compound; symmetry; method; result; measured
MoHC2O3Cl6; P-1, triclinic; r2SCAN+U+rVV10; volume 19.4 Å³ per atom; volume = 19.58 Å³/atom (100 K, diffraction)
cobalt platinum nitride (Co3PtN); Pm-3m, cubic; r2SCAN; "optical dielectric constant (real part, 633 nm) 1.3; imaginary part of the relative permittivity at 633 nm 26"; -